Computed values

According to BEEF-vdW, with its ensemble's spread, cadmium chloride (R-3m, no. 166) has a formation energy of -1.24 eV per atom. Measurements on it find a formation enthalpy of -391.5 kJ/mol (C19, 298.15 K). According to vdW-DF3-opt2, CsCl-type TlBr (Pm-3m) has a formation energy of -0.85 eV per atom. In the lab, it shows a formation enthalpy of -173.2 kJ/mol (298.15 K). According to vdW-DF3-opt2, PrNi5 (P6/mmm) has a formation energy of -0.29 eV per atom. Experiment gives it a formation enthalpy of -0.2774 eV/atom (CaCu5 type). According to HSEsol, PbCl2-type ThS2 (Pnma) has a computed min. direct gap of 1.54 eV. According to HSE, intermetallic Zr2Ag (I4/mmm, no. 139) has an a-axis length of 3.256 Å and a c-axis lattice parameter of 12.140 Å. When it is measured, a = 3.246, c = 12.004 Å (MoSi2 type). At the HSE level, Cs3Cu2I5 (Pnma) (on the r2SCAN+rVV10 structure) shows a computed VBM–CBM gap of 3.86 eV. When Cs3Cu2I5 (Pnma) is measured, the optical gap is 4.25 eV (as the lowest-energy peak, at 10 K, by photoluminescence excitation spectroscopy, on a single crystal). According to B3LYP, Bi2I4O13 (P212121, no. 19) has a computed min. direct gap of 4.97 eV. According to vdW-DF2, lithium (Im-3m, no. 229) has a mean atomic volume of 19.5 Å^3/atom. In the lab, it shows a volume of 21.61 Å³/atom (293 K, diffraction). According to r2SCAN+rVV10, intermetallic LaAl (Cmcm, no. 63) has a crystal cohesive energy of 4.45 eV per atom. At the revPBE+D3 level, pyrochlore lanthanum hafnate shows an a-axis length of 10.780 Å. Experiment gives it a = 10.792 Å (polycrystal, 295 K, synchrotron X-ray diffraction). At the PBE+D3 level, NaBa2Cu3S5 (C2/m) shows a formation energy of -1.07 eV per atom. At the r2SCAN+D3 level, Ag2WO4 (Pnn2) shows a mean atomic volume of 13.2 Å^3/atom. At the HSE06+D3 level, diaspore (AlO(OH)) (Pnma) shows a computed VBM–CBM gap of 7.99 eV. At the PBE0 level, B1 yttrium nitride (r2SCAN-optimized structure) shows a computed min. direct gap of 2.21 eV. In the lab, it shows a smallest direct gap of 1.45 eV (powder, optical absorption edge). According to HSE, thallium bismuth telluride (R-3m, no. 166) has a computed VBM–CBM gap of 0.72 eV. According to HSE, marcasite-type RuSb2 (Pnnm) (on the r2SCAN structure) has a computed VBM–CBM gap of 0.49 eV. As measured, it has a band gap of 0.29 eV (marcasite, single crystal, electrical resistivity). According to r²SCAN, delafossite CuInO2 (R-3m) has a crystal cohesive energy of 4.32 eV per atom. At the r2SCANh level, intermetallic Ni3Sn4 (C2/m, no. 12) shows an aggregate shear modulus of 58.1 GPa, an aggregate Young's modulus of 150 GPa, an isotropic transverse contraction ratio of 0.289, a c11 of 213 GPa, a c12 of 76.6 GPa and a c13 of 72.0 GPa. In experiments on it, the shear modulus is 45 GPa, the Young's modulus is 148 GPa (nanoindentation) and the Poisson's ratio is 0.33 (monoclinic). At the AM05 level, orthopyroxene manganese metagermanate (remark: in its own antiferromagnetic order) shows a net magnetization of 0.00 μB per atom. According to QSGW with the vertex, β-gallium oxide (C2/m, no. 12) (r2SCAN-optimized structure) has a computed VBM–CBM gap of 5.75 eV. Experimentally, it has a band gap of 4.8 eV (β, 298 K). According to revPBE+D3, intermetallic Nb3Au (Pm-3n, no. 223) has a mean atomic volume of 17.0 Å^3/atom. Experimentally, Nb3Au (Pm-3n) has a volume of 17.56 Å³/atom (diffraction). According to vdW-DF-cx, CeSn3 (Pm-3m) has a formation energy of -0.58 eV per atom. As measured, CeSn3 (Pm-3m) has a formation enthalpy of -234.4 kJ/mol (powder, direct calorimetry). At the revPBE level, iron pyrite (FeS2) shows a formation energy of -0.38 eV per atom. When it is measured, the formation enthalpy is -178.2 kJ/mol (pyrite, 298 K). According to r2SCAN-L, rhombohedral chromium tribromide has a m_spin(Cr) of 2.78 Bohr magnetons. Experiment gives CrBr3 (R-3) an ordered moment of 2.83 μB (rhombohedral BiI3 type, for Cr, polarized neutron diffraction). According to r2SCAN0, Zn2GeO4 (R-3) has a mean atomic volume of 13.1 Å^3/atom. As measured, it has a volume of 13.41 Å³/atom (diffraction). According to BLYP, LuCoC2 (Amm2) has a m_spin(Co) of 0.00 Bohr magnetons. According to BLYP, Ba2ClCsS4Sn (P21/c, no. 14) has a mean atomic volume of 34.4 Å^3/atom. As measured, it has a volume of 30.44 Å³/atom (153 K, diffraction). According to revPBE, cesium arsenide (P63cm, no. 185) has a mean atomic volume of 54.7 Å^3/atom. Measurements on it find a volume of 46.77 Å³/atom (293 K, diffraction). At the vdW-DF-cx level, α-strontium phosphate (R-3m, no. 166) shows a c33 of 204 GPa, a c44 of 48.2 GPa and a c66 of 48.0 GPa. At the B3LYP level, strontium aluminum niobate (Fm-3m, no. 225) shows a mean atomic volume of 12.0 Å^3/atom. At the r2SCAN+D3 level, Ir3Ge7-type molybdenum antimonide shows an a-axis length of 9.563 Å. In the lab, it shows a = 9.591 Å (Ir3Ge7 type). At the MACE-MPA-0 (a learned potential that was trained on PBE), at its own relaxed structure and not DFT's level, Zr5Pb3 (P63/mcm) shows a formation energy of -0.26 eV per atom. Measurements on Zr5Pb3 (P63/mcm) find a formation enthalpy of -404 kJ/mol (give or take 0.032, by direct synthesis calorimetry).